First-principles data

Bi3As5Te6 in Pm, #6 / r²SCAN / lattice constant a 7.222 Å / lattice constant b 4.184 Å / lattice constant c 14.36 Å / density 6.887 g/cm³ / mean distance to the nearest neighbour 2.779 Å / β of the conventional cell 100.9 °
LiCdInSe3 in Cm, +3% biaxial strain in the (010) plane / HSE06 / lattice constant a 14.53 Å / lattice constant b 4.158 Å / lattice constant c 6.208 Å / density 4.609 g/cm³ / mean distance to the nearest neighbour 2.595 Å / shortest distance from Cd to its first shell of neighbours 2.647 Å
V4NiGaC2 in P-6m2, #187 / r²SCAN / lattice constant a 2.883 Å / lattice constant c 12.54 Å / density 6.552 g/cm³ / mean distance to the nearest neighbour 2.159 Å
CoGa3 in P4_2/mnm, #136 / r²SCAN / lattice constant a 6.181 Å / lattice constant c 6.399 Å / density 7.285 g/cm³ / mean distance to the nearest neighbour 2.344 Å [measured: a = 6.242, c = 6.441 Å (powder X-ray diffraction with Si internal standard)]
Ti3Co2NiSi3 in Cm, #8 / r²SCAN / lattice constant a 13.15 Å / lattice constant b 3.811 Å / lattice constant c 5.698 Å / density 5.199 g/cm³ / mean distance to the nearest neighbour 2.360 Å / β of the conventional cell 115.2 °
MgIn2Se2Te2 in C2, #5, biaxially strained by -1.2% in the (001) plane / HSE06 / lattice constant a 8.472 Å / lattice constant b 11.88 Å / lattice constant c 6.114 Å / density 4.923 g/cm³ / mean distance to the nearest neighbour 2.649 Å / shortest distance from Se to its first shell of neighbours 2.589 Å
TiSnS2Se2 in C2/m, +1.6% biaxial strain in the (100) plane / r2SCAN+rVV10 / lattice constant a 13.37 Å / lattice constant b 3.645 Å / lattice constant c 6.476 Å / density 4.655 g/cm³ / mean distance to the nearest neighbour 2.525 Å / shortest distance from Ti to its first shell of neighbours 2.474 Å
Pd2Cu13 in P-1, #2, biaxially strained by -1.5% in the (001) plane / r²SCAN / lattice constant a 5.634 Å / lattice constant b 5.682 Å / lattice constant c 6.316 Å / density 9.724 g/cm³ / mean distance to the nearest neighbour 2.491 Å / shortest distance from Cu to its first shell of neighbours 2.454 Å
Sn2Si5C4Ge3 in R3m, #160, pressure: 1.5 GPa / r2SCAN+rVV10 / lattice constant a 3.180 Å / lattice constant c 77.29 Å / density 4.738 g/cm³ / mean distance to the nearest neighbour 2.091 Å / shortest distance from Si to its first shell of neighbours 1.795 Å / longest distance from Si to its first shell of neighbours 2.476 Å
CdHg2S2Se in Cmc2_1, #36 / HSE06 / lattice constant a 12.74 Å / lattice constant b 7.353 Å / lattice constant c 6.929 Å / density 6.721 g/cm³ / mean distance to the nearest neighbour 2.576 Å / shortest distance from Se to its first shell of neighbours 2.661 Å
Co3Pt7 in C2/m / PBEsol / lattice constant a 13.76 Å / lattice constant b 3.804 Å / lattice constant c 5.389 Å / density 18.52 g/cm³ / mean distance to the nearest neighbour 2.632 Å / β of the conventional cell 101.5 °
V2CoIrSi2 in P-4m2, #115, uniaxial [110] strain of +1% / HSE06 / lattice constant a 3.907 Å / lattice constant c 11.12 Å / density 8.010 g/cm³ / mean distance to the nearest neighbour 2.379 Å / shortest distance from Co to its first shell of neighbours 2.340 Å / longest distance from Co to its first shell of neighbours 2.360 Å
Cr3Si-type Nb3Al, pressure: 3 GPa / r²SCAN / lattice constant a 5.154 Å / density 7.416 g/cm³ / mean distance to the nearest neighbour 2.653 Å / shortest distance from Nb to its first shell of neighbours 2.577 Å / longest distance from Nb to its first shell of neighbours 3.156 Å / change in volume -1.746 % [measured: Nb3Al (Cr3Si type, Pm-3n) at ambient pressure: a = 5.184 Å; Nb3Al (Pm-3n) at ambient pressure: density = 7.272 g/cm³ (X-ray)]
La5Cd2Sn in I4/mcm, -2.4% biaxial strain in the (001) plane / r²SCAN / lattice constant a 8.608 Å / lattice constant c 13.75 Å / density 6.766 g/cm³ / mean distance to the nearest neighbour 3.263 Å / shortest distance from La to its first shell of neighbours 3.281 Å / longest distance from La to its first shell of neighbours 3.457 Å
SnBi4S7 in Cm, #8, uniaxial [100] strain of -3% / HSE06 / lattice constant a 13.41 Å / lattice constant b 4.026 Å / lattice constant c 11.97 Å / density 6.226 g/cm³ / mean distance to the nearest neighbour 2.717 Å / shortest distance from S to its first shell of neighbours 2.607 Å
SnHgS2 in P3m1 / r²SCAN / lattice constant a 3.654 Å / lattice constant c 9.684 Å / density 5.685 g/cm³ / mean distance to the nearest neighbour 2.843 Å
V3PdCu in I4mm, #107, biaxially strained by +3% in the (001) plane / r²SCAN / lattice constant a 3.113 Å / lattice constant c 14.02 Å / density 7.892 g/cm³ / mean distance to the nearest neighbour 2.597 Å / shortest distance from V to its first shell of neighbours 2.577 Å / strain normal to the (001) plane -3.162 %
IrAlO4 in I4_1md, #109 / r²SCAN / lattice constant a 6.271 Å / lattice constant c 5.979 Å / density 8.001 g/cm³ / mean distance to the nearest neighbour 1.890 Å / shortest distance from Ir to its first shell of neighbours 1.920 Å / longest distance from Ir to its first shell of neighbours 1.979 Å
Mn4SSe2Te in Pmm2, #25, pressure: 2 GPa / r²SCAN / lattice constant a 4.177 Å / lattice constant b 8.417 Å / lattice constant c 5.818 Å / density 4.363 g/cm³ / mean distance to the nearest neighbour 2.502 Å / mean distance from the Mn site to its 4 nearest neighbours 2.557 Å
FeNi2Au in R-3m, #166, biaxially strained by +0.75% in the (0001) plane / r²SCAN / lattice constant a 2.732 Å / lattice constant c 24.39 Å / density 11.70 g/cm³ / mean distance to the nearest neighbour 2.495 Å / shortest distance from Au to its first shell of neighbours 2.732 Å / longest distance from Au to its first shell of neighbours 2.735 Å
YSc2Al2N5 in R3m, #160, biaxially strained by -1% in the (0001) plane / r²SCAN / lattice constant a 3.095 Å / lattice constant c 38.40 Å / density 4.737 g/cm³ / mean distance to the nearest neighbour 2.175 Å / shortest distance from Al to its first shell of neighbours 2.101 Å / longest distance from Al to its first shell of neighbours 2.130 Å
NbSn in I4/mmm, #139, uniaxial [001] strain of -0.8% / r²SCAN / lattice constant a 3.468 Å / lattice constant c 14.95 Å / density 7.819 g/cm³ / mean distance to the nearest neighbour 2.873 Å / shortest distance from Sn to its first shell of neighbours 2.894 Å / longest distance from Sn to its first shell of neighbours 3.016 Å
IrFeBi2O8 in Cmmm, #65 / r²SCAN / lattice constant a 6.740 Å / lattice constant b 6.791 Å / lattice constant c 6.666 Å / density 8.642 g/cm³ / mean distance to the nearest neighbour 2.009 Å
Sc2MnCuSi4 in Amm2, #38, biaxially strained by +1.2% in the (001) plane / r²SCAN / lattice constant a 6.250 Å / lattice constant b 3.971 Å / lattice constant c 9.450 Å / density 4.542 g/cm³ / mean distance to the nearest neighbour 2.476 Å / shortest distance from Si to its first shell of neighbours 2.371 Å